Computed values

Crystal & Space group & System & Functional & Remark & Calculated band gap [eV] & experiment \\
\hline
high-temperature hexagonal barium aluminum oxide & - & +2.4% biaxial strain in the (0001) plane, other dimensions held & PBE0 & - & 6.10 & BaAl2O4 (P63): optical gap = 6.5 eV (roughly, at 10 K, by ultraviolet excitation spectroscopy, on a powder) \\
monoclinic Ca$_3$PdCu & P2$_1$/m & - & DFT-r2SCAN & - & 0.00 & - \\
monoclinic C$_6$H$_4$Br$_2$O$_2$S & Pc & +2% biaxial strain in the (001) plane & rVV10 & - & 2.64 & - \\
rhombohedral In$_2$B$_2$Al$_3$As$_7$ & R3m & - & MVS & doubtful: so small a gap may close between the k-points & 0.02 & - \\
triclinic C$_{10}$H$_{14}$O$_4$Pt & P$\bar{1}$ & at 4 GPa & DD-RSH-CAM & - & 4.95 & - \\
trigonal AgPtB & P$\bar{3}$m1 & -3% uniaxial strain along [11-20], other dimensions held & HSE12s & - & 0.00 & - \\
orthorhombic MoRu$_2$Al$_6$ & Fmmm & - & DFT-PBEsol & - & 0.00 & - \\
monoclinic SnCdSSe & P2/m & -2.4% biaxial strain in the (001) plane, other dimensions held & DFT-PBEsol & - & 0.00 & - \\
PrNiSi & P4/nmm & - & PBEsol+SOC & - & 0.00 & - \\
Na2PtC6N6 & P-31m & +0.5% biaxial strain in the (0001) plane & r²SCANh & - & 6.89 & - \\
orthorhombic Ta$_4$IrCu$_3$ & Pmmm & - & HISS+SOC & - & 0.00 & - \\
cubic ScCu$_7$O$_{12}$ & Im$\bar{3}$ & +3% biaxial strain in the (110) plane & DFT (LDA) & - & 0.00 & - \\
Ruddlesden-Popper Ba2SnO4 & I4/mmm & +2% uniaxial strain along [110] & r²SCANh & - & 4.25 & - \\
K2NiF4-type La$_2$NiO$_4$ & - & +1% biaxial strain in the (001) plane & DFT-PBEsol & - & 0.00 & unstrained La2NiO4 (K2NiF4 type, I4/mmm): band gap = 4.0 eV \\
monoclinic vanadium(IV) oxide & C2/m & on the lattice of MnO2 & MS0 & - & 0.00 & unstrained VO2 (phase not stated): band gap = 0.61 eV (semiconducting phase, from analysis of transport data, electrical measurements) \\
triclinic C$_6$H$_4$F$_8$N$_2$O$_6$ & P$\bar{1}$ & - & vdW-DF3-opt2 & - & 4.31 & - \\